DFT results

TPSS gives H6 Pt1 Rb2 in No. 225 a calculated min. direct gap of 4.574 eV.

vdW-DF-cx predicts that the (10-10) surface of Br6 Ir1 Na1 Rb2 in No. 164 (slab thickness = 19.1 Å) has a calculated min. direct gap of 1.797 eV.

HSEsol gives MgAs2O6 in P-31m a calculated min. direct gap of 5.414 eV.

HSEsol predicts that the (100) surface of Au1 La1 O3 in No. 11 (slab thickness = 15.3 Å) has a calculated min. direct gap of 3.306 eV.

HSE06 hybrid DFT gives Ag1 Cu1 S1 in No. 62 (remark: doubtful) a calculated min. direct gap of 1.201 eV. In the lab, Ag1 Cu1 S1 (room-temperature orthorhombic (beta), Cmc21) shows a band gap of 0.9 eV (optical diffuse reflectance).

HSEsol predicts that the (110) surface of Pb2Sn4S3Se3 in P2/m (10.8 Å film) has a calculated min. direct gap of 0.704 eV.

HISS+SOC gives Cd1 Cu2 Ge1 S3 Te1 in No. 8 a calculated min. direct gap of 1.671 eV.

HSE06 hybrid DFT predicts that the (110) surface of Al1 Ga2 N3 in No. 20 (slab thickness = 8.5 Å) has a calculated min. direct gap of 0.755 eV. In the lab, Al1 Ga2 N3 (alloy, P63mc) shows a band gap of 4.09 eV (film, photoluminescence peak).